Calculated properties

## TbBS3 (Pna2_1, No. 33)
HSE06 results
remark: 4f levels left out
calculated minimum direct band gap: 3.37 eV

## LiBeAs (P4/nmm)
r2SCAN results
bulk modulus B_0: 57 GPa

## Cs2SnGeBr6 (P2_1/m, No. 11)
r²SCAN+rVV10 results
magnetization M: 0.00 Bohr magnetons per atom

## silicon-III
r2SCAN results
calculated energy band gap: 0.00 eV
experimental value: band gap 0.03 eV (far-infrared transmission)

## TiMoC2 (R-3m, No. 166)
r2SCAN results
flat-surface solar absorptance: 43 %
localised surface plasmon Q factor (−ε_1/ε_2) for 633 nm light: 0.00
reflectance at 633 nm: 47 %
daylight transmittance at a film thickness of 10 nm: 32 %
633 nm reflectivity contrast between light polarizations: 6 points
second-highest principal plasma energy divided by the highest: 1

## Li2MgGa2 (R-3m, No. 166)
r2SCAN results
magnetization M: 0.00 Bohr magnetons per atom

## ScMo6S8 (R-3, No. 148)
r²SCAN+rVV10 results
max. plasma freq.: 2.35 eV
plasma frequency ratio (largest/intermediate): 2.1

## perovskite strontium stannate (Pnma, No. 62)
an optimally tuned hybrid (PBE-based, with a spin-orbit correction) results
calculated direct–fundamental bandgap difference (optimally tuned hybrid functional): 0.04 eV

## KAuTe2 (P4/mbm, No. 127)
r²SCAN+rVV10 results
V/N: 32.7 Å3/atom

## YSn (Cmcm, No. 63)
PBEsol results
resistivity ρ at 300 K: 27.9 μΩ·cm

## Pb2InTe3 (P-3m1, No. 164)
r²SCAN+rVV10 results
heat of formation: -0.42 eV atom⁻¹

## Tl2HgSnSe4 (I-42m, No. 121)
r²SCAN+rVV10 results
heat of formation: -0.44 eV atom⁻¹

## NaAg2Bi (P6/mmm, No. 191)
HSE06 with spin-orbit coupling results
HSE06+SOC band gap: 0.30 eV

## Pd2AuBi (Fm-3m, No. 225)
r2SCAN results
flat-surface solar absorptance: 39 %
localised surface plasmon Q factor (−ε_1/ε_2) for 633 nm light: 0.00
reflectance at 633 nm: 54 %
daylight transmittance at a film thickness of 10 nm: 23 %

## LiCaYN2 (P3m1, No. 156)
r²SCAN+rVV10 results
hydrostatic piezoelectric charge coefficient: 7.7 pC/N
minimum principal piezoelectric strain coefficient for a field along the polar axis: -10.7 pC/N
largest shear component of the piezoelectric tensor d_ij: 38.2 pC/N
largest squared coupling factor of the thickness-shear mode: 21.4 %

## Ni3CdZn2 (P4/mmm)
r2SCAN results
magnetization M: 0.00 Bohr magnetons per atom

## C12A7 (P1, No. 1)
r2SCAN results
magnetization M: 0.00 Bohr magnetons per atom

## PaO2Br (Cmcm)
r2SCAN results
static k value: 13.7

## Na2H4Te2O7 (P-1, No. 2)
G₀W₀@r²SCAN (with r²SCAN's spin-orbit coupling added) results
calculated lowest direct G₀W₀ quasiparticle gap including SOC: 6.22 eV
smallest vertical gap minus band gap by single-shot GW including spin-orbit effects: 0.04 eV

## Cs3BaSbTe (P3m1, No. 156), element: Ba
r²SCAN, harmonic results
square root of the one-axis MSD of barium atoms at 298 K calculated with the r²SCAN functional: 0.172 angstrom

## CuZnGa2 (P4/mmm, No. 123)
r2SCAN results
calculated density: 7.62 g/cm^3
decomposition energy (negative if stable): 134 meV/atom
cohesive energy E_c: 2.71 eV atom⁻¹
N(E_F): 0.32 per eV per atom

## BiSbTeSe2 (P2_1/m, No. 11)
r²SCAN+rVV10 results
heat of formation: -0.28 eV atom⁻¹

## SrCuI3 (I-4m2, No. 119), element: Sr
a learned potential, harmonic, on a structure that the potential relaxed and DFT didn't results
frequency of the softest zone-centre optic mode with a machine-learning interatomic potential (negative when imaginary): 13 1/cm
maximum phonon frequency at Γ from a machine-learned interatomic potential (no NAC): 152 1/cm
phonon ω_min over cell-doubling q (ML potential, < 0 if imaginary): 6 1/cm
wavenumber of the largest imaginary mode from a machine-learned force field (written as negative, 0 if absent): 0 1/cm
MLIP maximum phonon frequency: 184 1/cm
average phonon frequency from a machine-learning interatomic potential: 81 1/cm

## K2LaO(AsO4) (Pna2_1, No. 33)
r2SCAN results
calculated energy band gap: 3.63 eV

## Rb2Cu2TiSe4 (C222, No. 21)
HSE06 with spin-orbit coupling results
minimum direct gap minus fundamental gap from HSE06 with spin-orbit coupling: 0.29 eV
HSE06 energy gap without minus with spin-orbit interaction: 0.00 eV

## K3Au2C6 (P-3m1, No. 164)
r²SCAN+rVV10 results
magnetization M: 0.00 Bohr magnetons per atom

## caesium phosphate (Imm2, No. 44)
PBEsol results
calculated density: 4.70 g/cm^3

## As2O2Cl6 (P2_1/c, No. 14)
r²SCAN+rVV10 results
magnetization M: 0.00 Bohr magnetons per atom

## Pb2CoTaO6 (Fm-3m)
r²SCAN+U results
V/N: 12.0 Å3/atom

## AcGaO (R-3m, No. 166)
r²SCAN+rVV10, from the optical spectrum results
Drude plasma energy ħω_p: 2.48 eV

## Mg5InGa (P4/mmm, No. 123), wavelength: 250, thickness: 10
PBEsol, from the optical spectrum results
Drude plasma energy ħω_p: 5.31 eV

## NaLiS (P4/nmm, No. 129)
r²SCAN+rVV10 results
V/N: 17.2 Å3/atom